Computed values

crystal	symmetry	functional	remark	E_form [eV atom⁻¹]	observed
Sn₂SiC	R3m	HSE	-	0.52	-
WAlS4	Cmmm	RPA@r2SCAN	-	-0.74	-
zinc-blende cadmium oxide	-	RPA@r2SCAN	-	-1.16	CdO (cubic, Fm-3m): formation enthalpy -60.86 kcal/mol (298 K)
RuPt₆Ni	P4/mmm	SevenNet-0 (machine-learned potential)	-	0.01	-
Co₂Cu₂Al₃	I4mm	HSE	doubtful	-0.33	-
Ca5Au4Ga	P4/mmm	SevenNet-0 (machine-learned potential)	-	-0.75	-
PbSnZnSe₃	P3m1	r²SCAN	-	-0.49	-
Zr2Nb2Si3	C2/m	PET-OMat-S (machine-learned potential)	-	-0.48	-
In2AlNAs2	Imm2	GGA-PBEsol	-	-0.16	-
C₂H₆O₆	P2₁/c	r2SCAN+D3(BJ)	-	-1.09	formation enthalpy -1426 kJ/mol (298 K, combustion calorimetry)
ordered W₀.₅Mo₀.₅Se₂	Amm2	rev-vdW-DF2	-	-0.62	-
Co₄ZnIn₃	P4/mmm	HSE	-	0.37	-
Te4As3PSe2	Cm	HSE06+D3(BJ)	doubtful: it includes the strain energy of another functional's geometry	0.08	-
B₃Al₅As₃Sb₅	R3m	rVV10	doubtful: it includes the strain energy of another functional's geometry	0.13	-
LiSmSe₂	R-3m	GGA-PBEsol	-	-1.55	-
Hf₄N	Cmce	GGA-PBEsol	-	-0.85	-